{"compound": "CoCu2", "space_group": "P-3m1", "method": "GGA-PBEsol", "volume [Å³ per atom]": 11}
{"compound": "TaWCN", "space_group": "Pmm2", "method": "HSE", "calculated bandgap [eV]": 0.0}
{"compound": "infinite-layer CaCoO₂", "space_group": "P4/mmm", "system": "+2% [100] uniaxial strain", "method": "GGA-PBE", "total magnetic moment per atom [μB/atom]": 0.5}
{"compound": "rhombohedral double perovskite Ba₂BiSbO₆", "method": "GGA-PBEsol", "calculated bandgap [eV]": 1.9}
{"compound": "RhPt₂Ni", "space_group": "P3m1", "method": "GGA-PBE", "volume [Å³ per atom]": 14}
{"compound": "SiGe", "space_group": "Cm", "system": "+1.6% biaxial strain in (010), no Poisson relaxation", "method": "GFN1-xTB (tight binding)", "lowest zone-center optical phonon frequency (negative if imaginary) [1/cm]": 80.03}
{"compound": "cubic CsMnF₃", "space_group": "Pm-3m", "method": "GGA-PBE", "Θ_D (elastic) [K]": 324.8}
{"compound": "MgGeO₂", "space_group": "Cmc2₁", "method": "PBE0@PBE", "calculated bandgap [eV]": 3.4}
{"compound": "CdHgCo₄O₈", "space_group": "F-43m", "method": "CHGNet 0.3.0 (machine-learned potential)", "bulk modulus B_0 [GPa]": 76}
{"compound": "PtAuGe2", "space_group": "Pnnm", "method": "SevenNet-l3i5 (machine-learned potential)", "volume [Å³ per atom]": 19}
{"compound": "Ti6C5N", "space_group": "C2/m", "method": "r²SCAN", "calculated bandgap [eV]": 0.0}
{"compound": "CsRbSCl₆", "space_group": "I-4m2", "method": "GGA-PBEsol", "cell length a [Å]": 7.078, "unit-cell parameter c [Å]": 10.01, "D_calc [g/cm³]": 3.068, "average nearest-neighbor distance ⟨d_NN⟩ [Å]": 2.589}
{"compound": "Fe₂Pd₃", "space_group": "I4/mmm", "method": "EAM (force field)", "remark": "doubtful: it relaxed to a cell whose proportions differ from the given one's by over 8%", "elastic stiffness coefficient c44 [GPa]": 89.19, "Hill-averaged Poisson ratio": 0.408}
{"compound": "ZrTiO₄", "space_group": "P2₁/m", "system": "pressurized to 5 GPa", "method": "PET-OMat-S (machine-learned potential)", "volume [Å³ per atom]": 11}
{"compound": "lonsdaleite Ge", "method": "GGA-PBE", "remark": "without LO-TO splitting", "highest-frequency Γ mode without LO–TO splitting [1/cm]": 276, "lab value": "highest zone-centre phonon = 299 cm⁻¹ (4-layer polytype, powder, Raman)"}
{"compound": "SrTi₂SnO₆", "space_group": "P4/mmm", "system": "pressurized to 1.5 GPa", "method": "r²SCAN", "calculated bandgap [eV]": 1.8}
{"compound": "Al2PAs", "space_group": "R3m", "method": "PET-OMAD-S+D3(BJ) (machine-learned potential)", "remark": "without LO-TO splitting", "highest-frequency Γ mode without LO–TO splitting [1/cm]": 427}
{"compound": "PbSbAsO₆", "space_group": "P312", "system": "ε_biax = +1.2% in the (0001) plane", "method": "PET-OMAD-S (machine-learned potential)", "elastic strain energy [meV per atom]": 3.429, "average in-plane stress (tensile positive) [GPa]": 3.267}
{"compound": "Ta₃AlC₂ MAX phase", "method": "PET-MAD-S 1.6 (machine-learned potential)", "volume [Å³ per atom]": 13, "lab value": "volume = 13.32 Å³/atom (293 K, diffraction)"}
{"compound": "CdSiN₂", "space_group": "P-6m2", "system": "in the unit cell of ZnSiN₂", "method": "r²SCAN", "electronic density of states near the Fermi level (within about 0.2 eV) [states/eV per atom]": 0.353, "average electron speed at the Fermi level [10⁵ m/s]": 3.908}
{"compound": "beta-BiI", "system": "+2% [100] uniaxial strain", "method": "DFT-LDA", "calculated bandgap [eV]": 0.5, "lab value": "unstrained BiI (C2/m): band gap = 0.09 eV (ARPES)"}
{"compound": "w-BN", "space_group": "P6₃mc", "system": "ε_biax = +2% in the (11-20) plane", "method": "GGA-PBEsol", "out-of-plane strain normal to (11-20) [%]": -0.383}
{"compound": "Nb₂Se₃Te", "space_group": "P3m1", "method": "PBE+D3(BJ)", "formation enthalpy [eV/atom]": -0.7}
{"compound": "Mg2ZrHfO6", "space_group": "P4/mmm", "method": "GGA-PBE", "remark": "doubtful", "mean electronic dielectric constant ε_∞": 5.149, "static refractive index n(0) averaged over directions": 2.269}